Computed values

| Crystal | Symmetry | Case | Method | Remark | Result | observed |
|---|---|---|---|---|---|---|
| In$_{3}$GaN$_{4}$ | I$\bar{4}$2m | - | DFT-r2SCAN | - | calculated widest gap in the density of states around E$_{F}$ 0.260 eV; calculated gap between the highest occupied and lowest unoccupied levels 0.260 eV | - |
| La$_{4}$N$_{2}$Se$_{3}$ | C2/c | - | rev-vdW-DF2 | - | calculated widest gap in the density of states around E$_{F}$ 1.619 eV; calculated gap between the highest occupied and lowest unoccupied levels 1.619 eV | - |
| YNaP2S6 | P-1, #2 | - | r2SCAN+D3(BJ)-ATM | - | calculated widest gap in the density of states around E$_{F}$ 2.924 eV; calculated gap between the highest occupied and lowest unoccupied levels 2.924 eV | - |
| HgTe | F$\bar{4}$3m | - | r2SCAN0 | - | calculated widest gap in the density of states around E$_{F}$ 0.917 eV; calculated gap between the highest occupied and lowest unoccupied levels 0.917 eV | band gap = 0.0 eV (300 K) |
| Cs$_{2}$PtF$_{4}$Cl$_{2}$ | I4/mmm | - | DFT-HSE06 | - | calculated widest gap in the density of states around E$_{F}$ 3.529 eV; calculated gap between the highest occupied and lowest unoccupied levels 3.529 eV | - |
| Mg$_{2}$TeCl$_{2}$ | R$\bar{3}$m | Sb$_{\mathrm{Te}}$ defect, 14.3% Sb | B3LYP | - | calculated widest gap in the density of states around E$_{F}$ 1.442 eV; calculated gap between the highest occupied and lowest unoccupied levels 0.000 eV | - |
| Ga$_{4}$Al$_{2}$N$_{5}$P | Cm | P$_{\mathrm{Ga}}^{×}$ defect (site 4 of 4), 36-atom cell | ωB97X | - | calculated widest gap in the density of states around E$_{F}$ 5.189 eV; calculated gap between the highest occupied and lowest unoccupied levels 5.189 eV | - |
| SrCa2ZnO4 | Cmcm | Hg substituting for Zn, 1 in 4 | BLYP | - | calculated widest gap in the density of states around E$_{F}$ 2.230 eV; calculated gap between the highest occupied and lowest unoccupied levels 2.230 eV | - |
| MgHgSeTe | Pmm2 | - | DFT-HSE06 | - | calculated widest gap in the density of states around E$_{F}$ 1.198 eV; calculated gap between the highest occupied and lowest unoccupied levels 1.198 eV | - |
| ZnInGeN$_{3}$ | P2$_{1}$ | Al$_{\mathrm{Ge}}$ defect, 1 in 6 | DFT-HSE06 | doubtful: a missing or small moment may come from starting with too little spin, or none | calculated widest gap in the density of states around E$_{F}$ 2.122 eV; calculated gap between the highest occupied and lowest unoccupied levels 0.000 eV | - |
| Bi$_{2}$Se$_{3}$ | R$\bar{3}$c | O$_{\mathrm{i}}^{×}$ defect, 30-atom cell | r2SCANh | - | calculated widest gap in the density of states around E$_{F}$ 1.185 eV; calculated gap between the highest occupied and lowest unoccupied levels 1.185 eV | undoped Bi2Se3 (quintuple-layer structure, R-3m): band gap = 0.3 eV (ARPES) |
| NbVO5 | P4/nmm | neutral V vacancy, 28-atom cell | DFT-HSE06 | - | calculated widest gap in the density of states around E$_{F}$ 0.872 eV; calculated gap between the highest occupied and lowest unoccupied levels 0.872 eV; net μ$_{spin}$ per cell 5 μB; highest spin moment of any atom 0.987 μB | - |
| InGa$_{7}$P$_{8}$ | Amm2 | As$_{\mathrm{P}}$ defect (site 3 of 4), 1 in 16 | DFT-r2SCAN | - | calculated widest gap in the density of states around E$_{F}$ 1.763 eV; calculated gap between the highest occupied and lowest unoccupied levels 1.763 eV | - |
| BSe | - | free-standing 2D crystal | HISS | - | calculated widest gap in the density of states around E$_{F}$ 4.339 eV; calculated gap between the highest occupied and lowest unoccupied levels 4.339 eV | - |
| TiS3 | P21/m | Ir substituting for Ti, 1 in 8 | r2SCAN+D3(BJ) | - | calculated widest gap in the density of states around E$_{F}$ 0.485 eV; calculated gap between the highest occupied and lowest unoccupied levels 0.058 eV | undoped TiS3 (P21/m): band gap = 0.9 eV (77 K, photocurrent spectroscopy) |
| NbMo$_{2}$ReTe$_{8}$ | Pmm2 | - | DFT-HSE06 | - | calculated widest gap in the density of states around E$_{F}$ 1.014 eV; calculated gap between the highest occupied and lowest unoccupied levels 1.014 eV | - |